First-principles data

When SrCa2N2 [C2/m] is calculated with r2SCAN, the volume is 20.1 Å³ per atom.
When Mg2ZrN2 [P-3m1] is calculated with r2SCAN+rVV10, the volume is 13.6 Å³ per atom.
When GaMo7Si15AsO48 [P1] is calculated with r2SCAN+U, the volume is 11.9 Å³ per atom.
When Fe5Co4Si [R-3m] is calculated with r2SCAN, the volume is 11.2 Å³ per atom.
We ran r2SCAN on Zr2MoSi4As2 [I4/mmm] and found that its volume is 17.2 Å³ per atom.
We ran r2SCAN on Pt2Hf7N6 [R-3m] and found that its volume is 12.9 Å³ per atom.
When La3Ga5O12 [P1] is calculated with r2SCAN, the volume is 12.2 Å³ per atom.
We ran r2SCAN+rVV10 on Cd4AuAl(BF4)4F12 [P-1] and found that its volume is 11.8 Å³ per atom.
When Ca9Sc2O12 [C2/m] is calculated with HSE06, the volume is 13.7 Å³ per atom.
We ran r2SCAN on Rb2LiAlF6 [Fm-3m] and found that its volume is 13.2 Å³ per atom.
When Cu2CdSnSe3S [Cm] is calculated with r2SCAN+rVV10, the volume is 23.3 Å³ per atom.
We ran r2SCAN on NaInSe2 [R-3m] and found that its volume is 24.1 Å³ per atom. Experimentally, it has a volume of 23.79 Å³/atom (diffraction).
We ran r2SCAN on rhombohedral DyOF and found that its volume is 13.0 Å³ per atom.
We ran HSEsol on Cd2ScTaO6 [P-31c] and found that its volume is 12.3 Å³ per atom.
When Ti3C [P-3m1] is calculated with PBEsol, the volume is 13.9 Å³ per atom.
When Ni6SnSb [Pmmn] is calculated with r2SCAN, the volume is 12.5 Å³ per atom.